Calculated properties

Within DFT-LDA, GaInPSb (Pmm2) is found to have a shear modulus (Hill average) of 32.39 GPa, a Young's modulus (Hill average) of 82.71 GPa, a Poisson's ratio (Hill average) of 0.277, a Vickers hardness (empirical estimate) of 4.891 GPa, a longitudinal speed of sound in a polycrystal of 4.434 km/s and a transverse speed of sound in a polycrystal of 2.464 km/s.
TiZrMoSi<sub>6</sub> (P2) was studied in r2SCAN meta-GGA, where its energy of formation equals -0.5 eV per atom.
HfCoNi<sub>2</sub>Si<sub>4</sub> (Pm) (uniaxial strain ε = +0.8% along [100]) was studied in SevenNet-l3i5 (machine-learned potential), where its volume equals 14 Å³ per atom.
Within DFT (PBEsol), Ga2AlN3 (Cm) (+4.5% biaxial strain in the (100) plane, other dimensions held) is found to have a hole mass (harmonic mean over directions) of 0.444 m_e, an energy relative to the unstrained cell of 57.56 meV/atom and a mean in-plane stress, positive in tension of 17.01 GPa.
wurtzite boron antimonide was studied in DFT (PBEsol), where its computed band gap equals 0.7 eV.
Ga<sub>4</sub>AlP<sub>2</sub>Sb<sub>3</sub> (R3m) was studied in DFT (PBEsol), where its energy of formation equals -0.2 eV per atom.
ZrRuN<sub>2</sub> (P4/mmm) was studied in r2SCAN meta-GGA, where its density of states within about 0.2 eV of the Fermi level equals 0.558 states/eV per atom, its mean Fermi velocity equals 3.510 10⁵ m/s, its spin polarisation near the Fermi level equals -48.58 % and its largest spin moment on one atom equals 0.416 μB.
Within PBE+D3(BJ), trigonal elemental selenium (at 6 GPa) is found to have a lattice constant a of 3.765 Å, a lattice constant c of 5.160 Å, a density of 6.210 g/cm³, a mean distance to the nearest neighbour of 2.471 Å, a shortest distance from Se to its first shell of neighbours of 2.471 Å and a longest distance from Se to its first shell of neighbours of 2.471 Å. Experimentally, Se (P3121) at ambient pressure has a = 4.366, c = 4.954 Å (powder, X-ray diffraction reference card). Experimentally, Se (hexagonal-rhombohedral (grey, metallic), P3121) at ambient pressure has a density of 4.82 g/cm³.
MgScGaO<sub>4</sub> (R3m) (+1.5% (0001) biaxial strain) was studied in WC, where its computed band gap equals 3.1 eV.
magnesium silicon nitride (MgSiN<sub>2</sub>) (R3m) was studied in BLYP, where its volume equals 12 Å³ per atom.
boron monophosphide (BP) (P6<sub>3</sub>/mmc) was studied in rev-vdW-DF2, where its bulk modulus equals 72 GPa. In experiments on BP (diamond-like, F-43m), the bulk modulus is 174 GPa.
Within HSE06@PBE, MgZnO2 (R-3m) (-4.5% biaxial strain in the (0001) plane, other dimensions held) is found to have a computed smallest direct gap of 5.529 eV. When MgZnO2 (alloy, P63mc) is measured, the band gap is 4.5 eV (film).